{"formula": "InLiSe", "sg": "P4/mmm", "xc": "optB86b-vdW", "calculated energy band gap [eV]": 0.00}
{"formula": "β-Si3N4", "case": "uniaxial [11-20] strain of +1%", "xc": "PET-MAD-S 1.6 (machine-learned potential)", "ΔE vs. the undeformed cell [meV/atom]": 0.998, "uniaxial stress (+ tensile, − compressive) [GPa]": 3.097}
{"formula": "CdMgZn2Se4", "sg": "P-42m", "case": "(110) plane strained biaxially by +2.4%, remaining dimensions unchanged", "xc": "SCAN", "CBM effective mass [m0]": 0.13}
{"formula": "rhombohedral LaAlO3", "case": "(0001) plane strained biaxially by -1%", "xc": "r²SCAN0", "calculated minimum direct energy gap [eV]": 6.636, "measured": "unstrained LaAlO3 (perovskite, R-3c): band gap = 5.6 eV"}
{"formula": "Pd2Si3", "sg": "P-3m1", "xc": "SevenNet-l3i5 (machine-learned potential)", "remark": "doubtful: it relaxed to a cell whose proportions differ from the given one's by over 8%; without LO-TO splitting", "highest-frequency Γ mode without LO–TO splitting [cm-1]": 308}
{"formula": "B1 InN", "xc": "PBE", "mean atomic volume [Å³/atom]": 13.0, "measured": "InN (P63mc): volume = 15.39 Å³/atom (diffraction)"}
{"formula": "NbMn2 Laves phase", "case": "ferromagnetic configuration", "xc": "PBE", "mean atomic volume [Å³/atom]": 13.2}
{"formula": "NaGaSeTe", "sg": "P63mc", "xc": "PBE+D3", "remark": "doubtful: it includes the strain energy of another functional's geometry", "E_f [eV per atom]": -0.18}
{"formula": "ScNbO4", "sg": "P21", "xc": "PBEsol", "remark": "doubtful", "hole conductivity effective mass (directional harmonic mean) [m0]": 3.345}
{"formula": "WHfTe4", "case": "sheet, +1% biaxial strain in its plane", "xc": "PBE", "mean nearest-neighbour distance [Å]": 2.797, "separation of the outermost nuclei along the surface normal [Å]": 3.834, "min. W–1NN distance [Å]": 2.779, "longest W bond length in the first coordination shell [Å]": 2.794}
{"formula": "ordered CdS0.5Se0.5", "sg": "P3m1", "case": "(0001) plane strained biaxially by -2.4%", "xc": "Stillinger-Weber (force field)", "mean atomic volume [Å³/atom]": 25.3}
{"formula": "Bi2O2Se", "sg": "I4/mmm", "case": "+0.8% biaxial strain in the (001) plane", "xc": "PBEsol", "remark": "without LO-TO splitting", "highest-frequency Γ mode without LO–TO splitting [cm-1]": 423}